crystal	space group	case	method	result	measured
Al2Hf4SiGe3	Cm	-	SOGGA	density of states within about 0.4 eV of the Fermi level 0.385 states/eV per atom; energy of mixing from Hf2AlSi2 and Hf2AlGe2 in the Immm structure 3.237 meV/atom	-
TiV2Mo9	Immm	-	WC	density of states within about 0.4 eV of the Fermi level 0.606 states/eV per atom	-
BaCa4Zn	P4/mmm	-	SOGGA	density of states within about 0.4 eV of the Fermi level 1.159 states/eV per atom	-
Fe3Ge	Pm-3n	-	r2SCAN+rVV10	density of states within about 0.4 eV of the Fermi level 0.426 states/eV per atom; spin polarisation near the Fermi level -37.05 %; largest spin moment on one atom 2.802 μB	Fe3Ge (Pm-3m): ordered moment 2.2 μB (for Fe, magnetization and Mossbauer spectroscopy)
Os2Ca2Si2C	C2/m	-	r2SCAN meta-GGA	density of states within about 0.4 eV of the Fermi level 0.338 states/eV per atom; highest zone-centre vibration of the computed cell 917.7 cm⁻¹	-
MgCdSc8Zr2	I4/mmm	-0.8% biaxial strain in the (110) plane	HISS	density of states within about 0.4 eV of the Fermi level 0.957 states/eV per atom; energy relative to the unstrained cell 1.429 meV/atom; mean in-plane stress, positive in tension -1.196 GPa	-
cadmium nitride (Cd3N2)	C2/m	-	r2SCAN meta-GGA	density of states within about 0.4 eV of the Fermi level 0.075 states/eV per atom	-
PbZr4Y4Sb3	I4mm	-	HSE12s	density of states within about 0.4 eV of the Fermi level 0.662 states/eV per atom; energy of mixing from YZrPb and YZrSb in the P4/nmm structure -1.011 meV/atom	-
Bi2PtPdSr2	Pc	-	DFT-LDA	density of states within about 0.4 eV of the Fermi level 0.455 states/eV per atom	-
CrVNb4C2N4	Cm	under biaxial strain of -1.5% in the (100) plane	DFT (PBEsol)	density of states within about 0.4 eV of the Fermi level 0.372 states/eV per atom; energy relative to the unstrained cell 10.27 meV/atom; mean in-plane stress, positive in tension -11.33 GPa	-
CuPtCd4	P4/mmm	-	HISS	density of states within about 0.4 eV of the Fermi level 0.340 states/eV per atom	-
Cu2Ta	Fmmm	-	vdW-DF-cx	density of states within about 0.4 eV of the Fermi level 0.728 states/eV per atom	-